PET-MAD-S 1.6 (machine-learned potential) run on In4AlN2Sb3 (R3m) finished: bulk modulus K = 59 GPa
r²SCAN run on Pd3In2CuSn2 (Pmm2, No. 25), on the lattice of Pd3Ag2CuSn2 finished: density of states N(E) averaged over approximately EF ± 0.2 eV = 0.257 states/eV per atom
r²SCAN run on ruthenium monosilicide (P6_3/mmc, No. 194) finished: enthalpy of formation = -0.4 eV per atom; vs observed: RuSi (phase not stated): formation enthalpy = -84.5 kJ/mol (298 K)
PBE run on RuNiCu (Fmm2, No. 42) finished: unit cell dimension a = 2.728 Å, length of lattice vector b = 4.297 Å, cell parameter along the c axis = 12.88 Å, crystallographic density Dx = 9.825 g/cm³, average nearest-neighbor distance = 2.488 Å
HSE06@PBE run on ordered Ga0.5Al0.5N (P3m1, No. 156), +1.5% biaxial strain in the (11-20) plane, other dimensions held finished: computed Eg^dir = 3.658 eV
revTPSS run on Ti2CS (P6_3/mmc, No. 194), at 2 GPa finished: volume per atom = 12 Å³/atom; vs observed: Ti2CS (P63/mmc) at ambient pressure: volume = 12.49 Å³/atom (diffraction)
GW (G0W0@PBE) run on MgLaScO4 (I4mm), at 2 GPa finished: computed band gap = 4.3 eV
rev-vdW-DF2 run on Nb3Co3SnGeSi2 (Pm, No. 6) finished: density of states N(E) averaged over approximately EF ± 0.2 eV = 0.885 states/eV per atom
HSE06@PBE run on InGaO3 (R-3, No. 148), at 16 GPa finished: computed band gap = 3.9 eV; vs observed: InGaO3 (β-Ga2O3 type, C2/m) at ambient pressure: band gap = 3.3 eV (approximate)
PBE+D3 run on ordered In0.5Ga0.5P (Cm, No. 8), at 1 GPa finished: harmonic mean of the directional hole effective masses = 0.174 m_0
AM05 run on RhAgCuIn (Pmmm, No. 47) finished: density of states N(E) averaged over approximately EF ± 0.2 eV = 0.233 states/eV per atom, mean magnitude of the group velocity on the Fermi surface = 6.918 10⁵ m/s
PBE+D3(BJ) run on In3AlPAs3 (R3m), +1.5% biaxial strain in the (0001) plane finished: computed Eg^dir = 0.385 eV
GW (G0W0@PBE) run on strontium zirconium oxide (P4mm, No. 99), at 9 GPa finished: computed band gap = 5.1 eV
PET-OMat-S (machine-learned potential) run on Ruddlesden-Popper distrontium stannate (I4/mmm, No. 139) finished: volume per atom = 15 Å³/atom
PET-OMAD-S (machine-learned potential) run on HfPtSi2 (Pmn2_1, No. 31), -3.6% biaxial strain in the (001) plane finished: ΔE vs. the undeformed cell = 34.99 meV/atom, mean in-plane stress (negative in compression) = -10.22 GPa
LDA run on SrAl2HfO6 (R32, No. 155) finished: computed Eg^dir = 3.728 eV
PBEsol run on VMoS4, 2D sheet, on the lattice of NbMoS4 finished: average nearest-neighbor distance = 2.371 Å, vertical height h between the lowest and highest atoms = 2.985 Å, ⟨d⟩ from the V site to its 6 NNs = 2.364 Å
r²SCAN run on MnP-type NiSi (Pnma), at 6 GPa finished: density of states N(E) averaged over approximately EF ± 0.2 eV = 0.244 states/eV per atom
PBEsol run on cubic calcium titanium trioxide finished: GH = 110.8 GPa, Hill Young's modulus EH = 278.1 GPa, elastic constant C11 = 366.3 GPa, elastic constant C12 = 100.8 GPa, elastic constant C44 = 98.18 GPa; vs observed: CaTiO3 (Pnma): shear modulus = 106 GPa (ultrasonic interferometry)
LDA run on VTiSi2 (Pmmm, No. 47) finished: volume per atom = 13 Å³/atom
PBE run on 3R delafossite YCuO2, +0.5% uniaxial strain along [0001] finished: ΔE vs. the undeformed cell = 0.253 meV/atom, stress along the uniaxial loading direction (positive for tension) = 1.022 GPa
PBE run on Ga3AlN4 (Cm), +1% biaxial strain in the (001) plane finished: unit cell dimension a = 11.89 Å, length of lattice vector b = 3.228 Å, cell parameter along the c axis = 5.518 Å, crystallographic density Dx = 5.216 g/cm³, average nearest-neighbor distance = 1.943 Å, shortest bond length from Al to its first coordination sphere = 1.911 Å
PBE run on stishovite (silicon(IV) oxide) finished: volume per atom = 8 Å³/atom; vs observed: volume = 7.77 Å³/atom (diffraction)
PET-OMat-S (machine-learned potential) run on Hf3SnO8 (Amm2) finished: volume per atom = 11 Å³/atom
RPBE run on MnIr2NiAl4 (Cmmm, No. 65), on the lattice of MnCo2NiAl4 finished: density of states N(E) averaged over approximately EF ± 0.4 eV = 0.393 states/eV per atom, spin polarization P close to the Fermi level = -31.43 %, maximum local spin moment = 1.028 μB
HSE06@PBE run on Ga5AlAs6 (C222, No. 21), -2% biaxial strain in the (001) plane finished: computed Eg^dir = 1.133 eV
PBE run on TaWSi2 (R-3m) finished: density of states N(E) averaged over approximately EF ± 0.2 eV = 0.752 states/eV per atom, mean magnitude of the group velocity on the Fermi surface = 4.541 10⁵ m/s
rev-vdW-DF2 run on WReS4 (P-6m2, No. 187), at 2 GPa finished: unit cell dimension a = 3.144 Å, cell parameter along the c axis = 11.97 Å, crystallographic density Dx = 8.072 g/cm³, average nearest-neighbor distance = 2.407 Å, ⟨d⟩ from the W site to its 6 NNs = 2.410 Å
PBE+D3(BJ) run on ordered Ti0.5Zr0.5S2 (P3m1, No. 156) finished: unit cell dimension a = 3.515 Å, cell parameter along the c axis = 11.43 Å, crystallographic density Dx = 3.631 g/cm³, average nearest-neighbor distance = 2.488 Å, shortest bond length from Ti to its first coordination sphere = 2.442 Å, longest Ti bond length in the first coordination shell = 2.447 Å
HSE06 run on WSSe (P-6m2, No. 187) finished: computed band gap = 1.2 eV; vs observed: WSSe (P3m1): optical gap = 1.84 eV (film, 1 layer, photoluminescence band centre)
PBE0@PBE run on Cs2LuAgI6 (Fm-3m, No. 225) finished: computed band gap = 3.9 eV
vdW-DF-C09 run on ordered MoSe0.25Te1.75 (Pm, No. 6) (remark: doubtful) finished: electron effective mass = 0.55 m_0